When Zr2CoSi2 [C2/m] (-1% uniaxial strain along [100]) is calculated with r2SCAN meta-GGA, the unit-cell parameter a is 9.819 Å, the lattice parameter b is 3.887 Å, the c lattice constant is 9.430 Å, the ρ is 6.246 g/cm³, the average distance from each atom to its closest neighbor is 2.464 Å and the shortest bond length from Si to its first coordination sphere is 2.255 Å. When Sn2PbSi [I-42d] is calculated with r2SCAN meta-GGA, the unit-cell parameter a is 6.392 Å, the c lattice constant is 12.63 Å, the ρ is 6.083 g/cm³, the average distance from each atom to its closest neighbor is 2.694 Å, the shortest bond length from Sn to its first coordination sphere is 2.624 Å and the maximum distance from Sn to its first-shell neighbors is 2.904 Å. We ran r2SCAN meta-GGA on cubic HfPtSi [F-43m] and found that its unit-cell parameter a is 6.063 Å, its ρ is 11.97 g/cm³, its average distance from each atom to its closest neighbor is 2.625 Å, its shortest bond length from Hf to its first coordination sphere is 2.625 Å and its maximum distance from Hf to its first-shell neighbors is 2.625 Å. We ran rVV10 on monoclinic AgBrCl [P2_1/m] and found that its unit-cell parameter a is 6.707 Å, its lattice parameter b is 3.732 Å, its c lattice constant is 6.923 Å, its ρ is 4.706 g/cm³, its average distance from each atom to its closest neighbor is 2.565 Å and its ∠(a, c) of the conventional cell is 114.6 degrees. We ran HSE06 hybrid DFT on BeHg3S4 [I-42m] (-1% biaxial strain in the (001) plane) and found that its unit-cell parameter a is 5.594 Å, its c lattice constant is 11.33 Å, its ρ is 6.920 g/cm³, its average distance from each atom to its closest neighbor is 2.284 Å, its shortest bond length from Hg to its first coordination sphere is 2.547 Å and its maximum distance from Hg to its first-shell neighbors is 2.565 Å. When rhombohedral ordered Mg0.25Cd0.75S0.25Se0.75 [R3m] is calculated with HSE06 hybrid DFT, the unit-cell parameter a is 4.266 Å, the c lattice constant is 41.78 Å, the ρ is 4.771 g/cm³, the average distance from each atom to its closest neighbor is 2.588 Å, the shortest bond length from Mg to its first coordination sphere is 2.578 Å and the maximum distance from Mg to its first-shell neighbors is 2.590 Å. Experimentally, Kr (P63/mmc) has a = 4 Å (film, 26 K). Experimentally, Kr (solid, Fm-3m) at ambient pressure has a density of 3.07 g/cm³ (solidified gas). We ran HSE06+D3 on Kr [P63/mmc] (at 1 GPa) and found that its unit-cell parameter a is 3.920 Å, its c lattice constant is 6.402 Å, its ρ is 3.267 g/cm³, its average distance from each atom to its closest neighbor is 3.920 Å, its shortest bond length from Kr to its first coordination sphere is 3.920 Å and its maximum distance from Kr to its first-shell neighbors is 3.920 Å. When hexagonal ordered Ti2CGe0.5Sn0.5 [P-6m2] is calculated with r2SCAN meta-GGA, the unit-cell parameter a is 3.128 Å, the c lattice constant is 13.29 Å, the ρ is 5.996 g/cm³ and the average distance from each atom to its closest neighbor is 2.307 Å. We ran r2SCAN meta-GGA on ZrVLi [P4/nmm] (at 2.5 GPa) and found that its unit-cell parameter a is 3.060 Å, its c lattice constant is 11.49 Å, its ρ is 4.603 g/cm³, its average distance from each atom to its closest neighbor is 2.722 Å and its average distance from the Li site to its 12 nearest neighbors is 3.029 Å. When trigonal Cd4HgZnSe6 [P3m1] is calculated with HSE06 hybrid DFT, the unit-cell parameter a is 4.294 Å, the c lattice constant is 21.12 Å, the ρ is 5.855 g/cm³ and the average distance from each atom to its closest neighbor is 2.613 Å. In experiments on unstrained ZnSnP2 (chalcopyrite, I-42d), a = 5.651, c = 11.302 Å (ordered, X-ray diffraction) and the density is 4.527 g/cm³ (X-ray). We ran DFT (PBEsol) on chalcopyrite ZnSnP2 [I-42d] ((001) biaxial strain, ε = +1%) and found that its unit-cell parameter a is 5.680 Å, its c lattice constant is 11.17 Å, its ρ is 4.535 g/cm³, its average distance from each atom to its closest neighbor is 2.410 Å, its shortest bond length from Sn to its first coordination sphere is 2.524 Å and its maximum distance from Sn to its first-shell neighbors is 2.524 Å. When tetragonal CaAg2In [I4/mmm] is calculated with r2SCAN meta-GGA, the unit-cell parameter a is 4.947 Å, the c lattice constant is 7.017 Å, the ρ is 7.167 g/cm³, the average distance from each atom to its closest neighbor is 3.033 Å and the average bond length from Ag to its 8 closest atoms is 3.033 Å. We ran r2SCAN meta-GGA on rhombohedral ordered Mg0.5Hg0.5O [R-3m] and found that its unit-cell parameter a is 3.196 Å, its c lattice constant is 18.12 Å, its ρ is 7.984 g/cm³, its average distance from each atom to its closest neighbor is 2.025 Å and its maximum distance from O to its first-shell neighbors is 2.110 Å. Experiment gives unstrained TiN (face-centred cubic, Fm-3m) a density of 5.4 g/cm³ (298 K). Experiment gives unstrained TiN (fcc, Fm-3m) a = 4.24 Å (bulk). When rock-salt TiN [Fm-3m] (-2% biaxial strain in the (111) plane) is calculated with r2SCAN meta-GGA, the unit-cell parameter a is 4.195 Å, the ρ is 5.570 g/cm³, the average distance from each atom to its closest neighbor is 2.098 Å, the shortest bond length from N to its first coordination sphere is 2.098 Å, the maximum distance from N to its first-shell neighbors is 2.098 Å and the (111) out-of-plane strain is 1.322 %. We ran r²SCAN+rVV10 on orthorhombic ordered ZnSe0.75Te0.25 [Pmm2] and found that its unit-cell parameter a is 4.114 Å, its lattice parameter b is 8.214 Å, its c lattice constant is 5.607 Å, its ρ is 5.486 g/cm³, its average distance from each atom to its closest neighbor is 2.529 Å and its shortest bond length from Te to its first coordination sphere is 2.665 Å. We ran r2SCAN meta-GGA on orthorhombic PdNiAuIn [Pmmm] ((001) biaxial strain, ε = -2%) and found that its unit-cell parameter a is 3.710 Å, its lattice parameter b is 3.929 Å, its c lattice constant is 4.192 Å, its ρ is 12.96 g/cm³, its average distance from each atom to its closest neighbor is 2.702 Å and its shortest bond length from Au to its first coordination sphere is 2.702 Å.